First-principles data

When Mo3Ni in #221 is calculated with DFT (PBEsol), the enthalpy of formation is 0.10 eV per atom. We ran DFT (PBEsol) on Ba2TiPbO6 in #123 (at 8 GPa) and found that its cell parameter a is 4.081 Å, its unit cell dimension c is 8.111 Å, its D_calc is 7.692 g/cc, its mean NN distance is 2.149 Å, its min. Pb–1NN distance is 2.040 Å and its largest Pb–ligand distance in the first coordination shell is 2.165 Å. We ran DFT (PBE) on ordered Ga0.5Al0.5As in #156 and found that its polycrystalline shear modulus in the Voigt-Reuss-Hill approximation is 39.26 GPa, its Young's modulus E in the Hill approximation is 97.85 GPa, its elastic stiffness constant C11 is 122.3 GPa, its elastic stiffness constant C12 is 41.47 GPa and its elastic stiffness constant C13 is 27.61 GPa. When LiBiTi2O6 in #146 (+1% biaxial strain in the (0001) plane) is calculated with r²SCAN+SOC, the calculated energy gap is 2.96 eV. We ran HSE06 hybrid DFT on CdCl2-type cobalt chloride (+0.8% uniaxial strain along [11-20]) and found that its net spin moment is 1.00 μ_B/atom. We ran PBE+D4 on Al5InGa2P2As6 in #6 (remark: doubtful: it includes the strain energy of another functional's geometry) and found that its enthalpy of formation is -0.39 eV per atom. When TaW6Mo in P2/m (+2% biaxial strain in the (001) plane, other dimensions held) is calculated with DFT (PBE), the N(E) within ~0.2 eV of EF is 0.425 states/eV per atom, the strain energy per atom is 25.03 meV atom⁻¹ and the average in-plane stress (σxx + σyy)/2 (tensile > 0) is 11.82 GPa. When GeTiO4 in P21 (on the lattice of GeSiO4) is calculated with MS2, the calculated smallest direct gap is 4.479 eV. We ran mBJ on sodium gallium hydride in #137 and found that its directional harmonic mean hole mass ⟨1/mh*⟩⁻¹ is 1.253 m₀. When Hf2ZrTiSi4 in #25 is calculated with r2SCAN meta-GGA, the enthalpy of formation is -0.49 eV per atom. When tetragonal CsO2 in I4/mmm (-2.4% biaxial strain in the (001) plane) is calculated with r2SCAN meta-GGA, the N(E) within ~0.2 eV of EF is 2.178 states/eV per atom, the mean Fermi velocity ⟨vF⟩ is 0.925 10⁵ m/s, the strain energy per atom is 6.382 meV atom⁻¹ and the average in-plane stress (σxx + σyy)/2 (tensile > 0) is -1.687 GPa. When CoZnAl in #216 is calculated with MACE-MPA-0 (machine-learned potential), the mean atomic volume is 15.0 Å^3/atom. We ran GW (G0W0 from PBE) on β-GaSe in P63/mmc (+3.38% shear strain between [1-100] and [0001]) and found that its calculated energy gap is 1.78 eV. As measured, unstrained GaSe (P63/mmc) has a band gap of 1.92 eV (powder, diffuse reflectance). When CdFeNb2O7 in #46 is calculated with PBE+U, the cell parameter a is 7.373 Å, the unit-cell edge length b is 10.45 Å and the unit cell dimension c is 7.581 Å. We ran SevenNet-l3i5 (machine-learned potential) on Ag2Cu2Al3 in I4mm (-0.5% biaxial strain in the (001) plane) (remark: doubtful: it relaxed to a cell whose proportions differ from the given one's by over 8%) and found that its mean atomic volume is 15.2 Å^3/atom. We ran SevenNet-l3i5 (machine-learned potential) on Sr2LaNbO6 in P4/mmm and found that its mean atomic volume is 16.4 Å^3/atom. We ran DFT-LDA on Na2CO3 in C2/m (+3.6% biaxial strain in the (100) plane) and found that its calculated smallest direct gap is 3.389 eV. When calcium nitride fluoride in #164 is calculated with PET-MAD-S 1.6+D3(BJ) (machine-learned potential), the frequency of the lowest Γ-point optical mode (negative values denote imaginary frequencies) is 66.25 1/cm. We ran DFT-LDA on manganese selenide in #216 (spins ferromagnetic) and found that its mean atomic volume is 22.1 Å^3/atom. In experiments on MnSe (F-43m), the volume is 24.64 Å³/atom (diffraction). We ran MACE-MPA-0 (machine-learned potential) on YAuS2O8 in Amm2 and found that its polycrystalline shear modulus in the Voigt-Reuss-Hill approximation is 10.81 GPa, its Young's modulus E in the Hill approximation is 29.58 GPa, its Hill-averaged Poisson ratio is 0.368, its polycrystalline longitudinal sound velocity is 3.458 km s⁻¹, its polycrystalline shear wave velocity is 1.578 km s⁻¹ and its ΘD (elastic) is 213.6 K. When scandium tantalate in #115 (at 1.5 GPa) is calculated with DFT (PBE), the calculated energy gap is 2.62 eV. We ran rev-vdW-DF2 on Ga3InB2N6 in #156 and found that its enthalpy of formation is 0.18 eV per atom. We ran r2SCAN meta-GGA on GaSc3O6 in #146 (-1% biaxial strain in the (0001) plane) and found that its mean atomic volume is 11.1 Å^3/atom. When AuHgPbSb2 in Cm is calculated with DFT (PBEsol), the first-shell ⟨d⟩ at the Sb site is 2.837 Å. When PdMoSe4 in #10 (on the lattice of PtMoSe4) is calculated with r2SCAN meta-GGA, the N(E) within ~0.2 eV of EF is 0.602 states/eV per atom. We ran r2SCAN meta-GGA on GeSi2O6 in #21 (+1% uniaxial strain along [100], other dimensions held) and found that its electron band mass is 0.53 m₀. We ran DFT (PBEsol) on Na6CS in R-3m and found that its mean atomic volume is 19.4 Å^3/atom. When GaB5As6 in Pmm2 (-2% uniaxial strain along [001]) is calculated with HSE06@PBE, the calculated energy gap is 0.93 eV. We ran CHGNet 0.3.0 (machine-learned potential) on hexagonal lanthanum chloride (-2.4% biaxial strain in the (0001) plane, other dimensions held) and found that its strain energy per atom is 5.125 meV atom⁻¹ and its average in-plane stress (σxx + σyy)/2 (tensile > 0) is -1.302 GPa. We ran MACE-MPA-0 (machine-learned potential) on BaSrBi in #44 and found that its enthalpy of formation is -0.75 eV per atom. When ordered Mg0.5Zn0.5O in #156 (-1% uniaxial strain along [0001]) is calculated with DFT (PBEsol), the mean atomic volume is 11.8 Å^3/atom. We ran DFT-LDA on ScGaN2 in P3m1 (at 3 GPa) and found that its calculated smallest direct gap is 2.256 eV.